Compound  Space group  Theory  Volume [Å³/atom]  expt.
WB2  R-3m, no. 166  DFT (r2SCAN)  9.5  WB2 (P6/mmm): volume = 8.03 Å³/atom (diffraction)
patronite VS4  C2/c  r2SCAN+rVV10  21.0  volume = 20.99 Å³/atom (diffraction)
ordered Cs2Te0.25Se0.75  Pm-3m, no. 221  DFT (r2SCAN)  52.5  -
MgSc3GeN5  P2/m  DFT (r2SCAN)  11.5  -